Formula & Symmetry & System & Functional & Computed bandgap [eV] & observed \\
\hline
chalcopyrite ZnSnAs$_{2}$ & - & - & evGW@r2SCAN & 0.7 & band gap = 0.73 eV (chalcopyrite, 300 K) \\
Na4CsI5 & Immm & - & B3PW91 & 4.8 & - \\
AlSiP & P3m1 & biaxially strained by -4.5% in the (0001) plane, cell otherwise fixed & HSE06 & 1.2 & - \\
SiBiTe$_{3}$ & R$\bar{3}$ & - & DD-r2SCANH & 1.3 & band gap = 0.25 eV (infrared absorption edge) \\
GeMo$_{3}$C$_{3}$Sn & Amm2 & - & HSE06 & 0.0 & - \\
Sr$_{2}$ZnAsBi & Cmc2$_{1}$ & - & PBE0 & 1.2 & - \\
CdAg & P4/nmm & - & HSE06 & 0.0 & CdAg (Pm-3m): band gap = 0 eV (metallic, no gap) \\
CoSi & Immm & +3.38% [010]/[001] shear strain & HSE06 & 0.0 & - \\
TlGaSSe & C2/m & - & HSE06 & 0.9 & - \\
ScC2 & P6/mmm & on the lattice of ScB2 & PBEsol & 0.0 & - \\
La4Sc & R-3m & at 1.5 GPa & HSE03 & 0.0 & - \\
LaNiCuSi$_{2}$ & I$\bar{4}$m2 & - & r2SCAN & 0.0 & - \\
1T-MoTe$_{2}$ & - & in the VTe$_{2}$ lattice & HSE06 & 0.0 & unstrained MoTe2 (2H, P63/mmc): band gap = 0.86 eV (300 K, near-infrared transmission in diamond anvil cell) \\
BaMg$_{2}$O$_{3}$ & Immm & - & HSEsol & 4.6 & - \\
NaAlSe$_{2}$ & C2/c & biaxial ε$_{∥}$ = -0.8%, (001) plane & LDA & 2.3 & - \\
Ta$_{5}$Mo$_{2}$ & R$\bar{3}$m & - & r2SCAN & 0.0 & - \\